Calculated properties

Au1 Cl2 I1 Na1 Rb3 (Pm), shear strain of +0.75% between the [100] and [010] directions by hybrid DFT (HSE06) (remark: doubtful: the cell may not be fully relaxed) => ΔE vs. the undeformed cell 0.006 meV per atom, τ_shear 0.023 GPa
Fe2 Gd1 Mn2 Si4 Y1 (C222) by PBEsol+SOC => electronic DOS in a window of about ±0.4 eV centered on the Fermi energy 0.680 states/eV per atom, largest local magnetic moment (spin contribution) 6.749 Bohr magnetons, maximum absolute site-resolved orbital moment m_orb 0.037 Bohr magnetons, mixing energy relative to YMnFeSi2 and GdMnFeSi2 in the I-4m2 structure 0.081 meV per atom
Ba2 Pb1 Si1 Zn2 (Amm2) by SevenNet-l3i5 (machine-learned potential) => volume per atom 30.9 Å^3/atom
SnSiGe2 (Fmm2), +4.5% biaxial strain in the (010) plane by PET-OMat-S (machine-learned potential) => volume per atom 28.9 Å^3/atom
Al3 As1 P2 (P3m1), +2.25% biaxial strain parallel to (0001) by ωB97X => computed VBM–CBM gap 6.54 eV
As3 Ga1 In3 P1 (R3m) by MACE-MPA-0 (machine-learned potential) (remark: without LO-TO splitting) => ω_max(Γ) 313 cm^-1
8H-SiC by DFT (r2SCAN) => lowest zone-centre optic mode frequency (negative when imaginary) 114.9 cm^-1, direction-averaged optical dielectric constant 6.592, static refractive index n(0) averaged over directions 2.568, birefringence Δn (ne − no) 0.031; vs observed: SiC (8-layer polytype, P63mc): size of the birefringence 0.0377 (doped, at 584 nm, interference fringes in a prism); SiC (phase not stated): electronic permittivity 6.5, refractive index 2.68 (average)
In1 Mn1 Pt1 Rh1 (F-43m) by AM05 => electronic DOS in a window of about ±0.2 eV centered on the Fermi energy 0.597 states/eV per atom, ⟨vF⟩ 4.419 10⁵ m/s, spin polarisation in the vicinity of the Fermi level -21.90 %, largest local magnetic moment (spin contribution) 3.822 Bohr magnetons
BaY2S2Se2 (Cccm) by DFT (r2SCAN) => E_f -2.15 eV atom⁻¹
O1 Se4 Zn5 (I-4m2) by hybrid DFT (HSE06) => E_f -0.91 eV atom⁻¹
TiMo2Si2C5 (P3m1) by vdW-DF3-opt2 => volume per atom 11.8 Å^3/atom
As1 Ca2 Cs2 Sb1 (P4mm) by DFT (r2SCAN) (remark: doubtful) => birefringence Δn (ne − no) -0.093